DFT results

Within PBE+rVV10L, WSeTe (P3m1, #156) is found to have a cell volume per atom of 23.1 Å3/atom. PbCd2ZnSe4 (P3m1) (at 1.5 GPa) was studied in PBE, where its cell volume per atom equals 29.3 Å3/atom. Mg2CdZnO4 (P3m1, #156) (P3m1 order with 10% unlike pairs) was studied in PET-OMat-S (machine-learned potential), where its cell volume per atom equals 13.4 Å3/atom. HfW (Cmmm, #65) was studied in LDA, where its cell volume per atom equals 17.3 Å3/atom. Pr2CuO4 (I4/mmm, #139) was studied in PBEsol, where its cell volume per atom equals 12.8 Å3/atom. In the lab, Pr2CuO4 (I4/mmm) shows a volume of 13.69 Å³/atom (diffraction). MgCdZnO3 (Cm, #8) was studied in PBEsol, where its cell volume per atom equals 13.1 Å3/atom. Bi2SeTe2 (R3m) was studied in GFN1-xTB (tight binding), where its cell volume per atom equals 28.8 Å3/atom. Al3GaO6 (R-3, #148) (-1% biaxial strain in the (0001) plane) was studied in PET-MAD-S 1.6 (machine-learned potential), where its cell volume per atom equals 8.7 Å3/atom. SiGe (Pmma, #51) (-2.4% biaxial strain in the (100) plane) was studied in Tersoff (force field), where its cell volume per atom equals 20.5 Å3/atom. HgTe (F-43m) was studied in PBE, where its cell volume per atom equals 37.0 Å3/atom. As measured, it has a volume of 34.01 Å³/atom (diffraction). Within MACE-MPA-0 (machine-learned potential), Mg2GeSnN4 (Pc, #7) (-1% biaxial strain in the (001) plane) is found to have a cell volume per atom of 13.1 Å3/atom. Within PET-OMat-S+D3(BJ) (machine-learned potential), In2Ga2P3Sb (Amm2, #38) (Pm order) is found to have a cell volume per atom of 24.9 Å3/atom.